We ran PBEsol on the (1 0 1) surface plane of NiCo2Si6 in I4/mmm (3.7 Å film) (remark: doubtful: it includes the strain energy of another functional's geometry) and found that its surface energy γ is 1.93 J m-2.
We ran Stillinger-Weber (force field) on HgCd2SeTe2 in P3m1 and found that its V/N is 31.9 Å³ per atom.
When TiS3 in P21/m is calculated with GFN1-xTB (tight binding) (remark: doubtful), the VRH shear modulus G is 26.15 GPa, the polycrystalline Young's modulus (Hill) is 68.42 GPa and the Poisson's ratio νH in the Hill approximation is 0.308.
We ran SevenNet-0+D3(BJ) (machine-learned potential) on a neutral Ca vacancy defect (Vac_Ca) in CaF2 in Fm-3m (24-atom cell, F-rich) and found that its formation enthalpy is 1.94 eV.
We ran PET-OMAD-S (machine-learned potential) on WVSi4 in Cmmm and found that its softest optical mode frequency at q = 0 (negative if unstable) is 192.4 1/cm.
When ScN (Fm-3m) is measured, the bulk modulus is 221 GPa (powder, synchrotron XRD in a diamond anvil cell to 53.9 GPa). When rock-salt ScN in Fm-3m is calculated with r²SCAN, the K0 is 212 GPa.
We ran MACE-MPA-0 (machine-learned potential) on Co2PdPtSi4 in Pm and found that its V/N is 13.3 Å³ per atom.
We ran SevenNet-l3i5 (machine-learned potential) on NiCo5 in P2/m and found that its formation energy from the elements is -0.02 eV/atom.
When MoC in P63/mmc is calculated with PBEsol, the V/N is 10.2 Å³ per atom.
We ran r²SCAN on O substituting for N (O_N) (site 2 of 5) in Ga6N5P in P3m1 (1 in 15) and found that its density of states within about 0.4 eV of the Fermi energy is 0.079 states/eV per atom.
When the (110) surface of rock-salt InN in Fm-3m (16.5 Å film) is calculated with PBEsol, the nearest-neighbor distance averaged over all atoms is 2.275 Å, the vertical distance between the film's topmost and bottommost nuclei is 14.72 Å and the shortest interatomic distance is 2.192 Å.
We ran PBE on the (0001) surface of Pt2Rh in P-3m1 (20.4 Å film) and found that its E_vac − EF is 5.55 eV.
When the (100) surface of MnP-type NiSi in Pnma (5.1 Å film) is calculated with PBEsol, the density of states within about 0.2 eV of the Fermi energy is 0.728 states/eV per atom.
When Ge substituting for Ga (Ge_Ga) (9-fold site) in Ga6Mn2Zr3 in Pmmn (8.33% Ge) is calculated with PBEsol, the lattice parameter a is 5.325 Å, the b lattice parameter is 8.661 Å, the c is 7.624 Å, the mean dopant–neighbour distance over the 9 closest atoms is 2.722 Å and the ΔV/V (per-atom volumes) is -0.108 %.
We ran HSE06 on the (11-20) surface plane of Sr2NF in R-3m (7.6 Å film) and found that its E_vac − E_CBM is 1.59 eV.
When Ba2ScGaO4F2 in I4/mmm is calculated with SevenNet-l3i5 (machine-learned potential), the VRH shear modulus G is 67.17 GPa, the polycrystalline Young's modulus (Hill) is 168.7 GPa, the frequency of the highest optical mode at Γ in the computed cell is 660.1 1/cm, the BaGaO2F–BaScO2F mixing energy (P4/mmm endmembers as reference) is -16.48 meV per atom, the Poisson's ratio νH in the Hill approximation is 0.256 and the polycrystalline P-wave velocity is 5.954 km s⁻¹.